First-principles data

Q: What does HSE03 give for AlScLa2O6 [P4/mmm] (at a pressure of 2.5 GPa)?
A: The computed band gap is 4.10 eV.

Task: estimate the PET-OMat-S+D3(BJ) (machine-learned potential) result for calcium magnesium silicide (CaMgSi) [Pnma] (ε_[001] = +2.4%, uniaxial).
Answer: average volume per atom 22.1 Å³ per atom
In the lab, unstrained CaMgSi (Pnma) shows a volume of 22.68 Å³/atom (100 K, diffraction).

Task: estimate the r2SCAN result for LaY4N5 [R-3m].
Answer: c13 83.59 GPa, c33 324.3 GPa and c44 110.7 GPa

Task: estimate the PBE result for Ni5Fe5Y2 [Amm2] ((001)-plane biaxial strain: +3%, cell clamped out of plane).
Answer: ⟨d_NN⟩ 2.556 Å, smallest first-neighbour distance of yttrium 2.824 Å and longest Y–neighbour distance in the first coordination sphere 3.292 Å